Simulation summary

[DFT-LDA] AuCuSn8 [C222]: density of states within about 0.2 eV of the Fermi level = 0.449 states/eV per atom
[GGA-PBEsol] CsZr2As2 [I4/mmm], (100) facet, 9.1 Å film: mean distance to the nearest neighbour = 2.859 Å, distance between the film's outermost nuclei = 6.932 Å, shortest distance between two atoms = 2.556 Å
[GGA-PBE] WMo2 [I4/mmm], (001) facet, 4.7 Å film: density of states within about 0.2 eV of the Fermi level = 1.996 states/eV per atom
[MACE-MPA-0+D3(BJ) (machine-learned potential)] CrAlO2Cl2 [Pmm2]: bulk modulus = 33 GPa
[DFT-LDA] zinc-blende GaN [F-43m], (110) surface, 7.9 Å film: electron affinity = 4.59 eV [measured: GaN (P63mc): electron affinity = 4.11 eV (n-type)]
[GGA-PBE] GaAl3Sb4 [R3m], (11-20) surface, 4.4 Å film: electron affinity = 3.70 eV
[PET-MAD-S 1.6 (machine-learned potential)] CdHgSeTe [P3m1] (remark: without LO-TO splitting): top optical phonon = 160 cm⁻¹
[GGA-PBEsol] In3P2As [I-4m2], (100) facet, 4.2 Å film: ionization potential = 5.20 eV
[r2SCAN meta-GGA] Ga2AlP2As [P3m1], Si substituting for As, 1 in 4 (remark: doubtful: the moment doesn't fit the electron count, so bands are partly filled on this k-mesh): net spin moment of the cell = 0.556 μB, largest spin moment on one atom = 0.086 μB
[r2SCAN meta-GGA] Re2AlB2 [Cmmm], neutral C interstitial, 25-atom cell: density of states within about 0.4 eV of the Fermi level = 0.322 states/eV per atom
[GGA-PBEsol] NaLaCd4P4 [P2/m], (100) facet, 14.0 Å film: mean distance to the nearest neighbour = 2.631 Å, distance between the film's outermost nuclei = 11.88 Å, shortest distance between two atoms = 2.482 Å
[PBE0@PBE] ordered In0.25Ga0.75P [Cm], (010) facet, 5.9 Å film: electron affinity = 4.36 eV
[optB86b-vdW] 1T-VTe2 [P-3m1]: calculated band gap = 0.00 eV
[rev-vdW-DF2] ε-MoO3: volume = 12.8 Å³ per atom [measured: MoO3 (Pnma): volume = 12.69 Å³/atom (diffraction)]
[GGA-PBEsol] ScCu2InO4 [C2/m], (010) surface, 6.5 Å film: ionization potential = 4.67 eV
[GGA-PBEsol] ZrN [P63/mmc]: density of states within about 0.2 eV of the Fermi level = 0.366 states/eV per atom, mean Fermi velocity = 4.652 10⁵ m/s
[MACE-MPA-0 (machine-learned potential)] Au3Cu [Pm-3m], Zn substituting for Cu, 1 in 8: substitution energy = -0.45 eV
[GGA-PBE] In3Ga2PAs4 [Imm2], (100) facet, 4.2 Å film: ionization potential = 5.08 eV
[HSE06@PBE] rhombohedral In2O3, (0001) facet, 7.3 Å film: ionization potential = 7.90 eV [measured: In2O3 (Ia-3): ionisation energy = 8.15 eV]
[DFT-LDA] Hf2Sn2S3Te3Se2 [Pm] (remark: doubtful: it includes the strain energy of another functional's geometry): energy of formation = -0.71 eV per atom
[r2SCAN meta-GGA] ordered Hf0.5Zr0.5N [P-1], Cl replacing N (next to 4 Hf and 2 Zr), 1 in 16: density of states within about 0.4 eV of the Fermi level = 0.320 states/eV per atom
[GGA-PBE] ScPb2NbO6 [Amm2]: bulk modulus = 89 GPa
[GGA-PBEsol] Cd4SSeTe2 [R3m], Sb replacing Te (site 2 of 2), 1 in 8 (remark: doubtful: the moment doesn't fit the electron count, so bands are partly filled on this k-mesh): net spin moment of the cell = 0.630 μB, largest spin moment on one atom = 0.121 μB
[GGA-PBE] AuCuSn2 [Imm2]: energy of formation = -0.06 eV per atom
[GGA-PBEsol] CoTi, thin (110)-oriented layer, about 8 Å thick, with Ga for the outermost Ti: mean distance to the nearest neighbour = 2.434 Å, height between the outermost atoms = 6.142 Å, distance from a replaced site to the nearest atom of the rest of the film = 2.543 Å
[DFT-LDA] HfSi2N4 [R3m]: calculated band gap = 2.32 eV
[GGA-PBE] CdSnO3 [C2/m], neutral Cd vacancy, 30-atom cell: net spin moment of the cell = 2 μB, largest spin moment on one atom = 0.346 μB
[GGA-PBE] Al4PAs2Sb [Pmm2]: mean electron mass = 0.25 electron masses
[PET-OMat-S (machine-learned potential)] HfPdSi [Pnma], (001) surface, 15.2 Å film: surface energy = 2.12 J/m²
[r2SCAN meta-GGA] HfZrNbN3 [P3m1], (11-20) facet, 6.3 Å film: mean distance to the nearest neighbour = 2.112 Å, distance between the film's outermost nuclei = 4.990 Å, shortest distance between two atoms = 2.060 Å
[DFT-LDA] Ga3P3H2 [R3m], isolated sheet, 1 layer (remark: doubtful): ionization potential = 3.69 eV
[DFT-LDA] cubic Laves phase CaAl2, Ge replacing Al, 1 in 16 (remark: doubtful: it includes the strain energy of another functional's geometry): substitution energy = -0.33 eV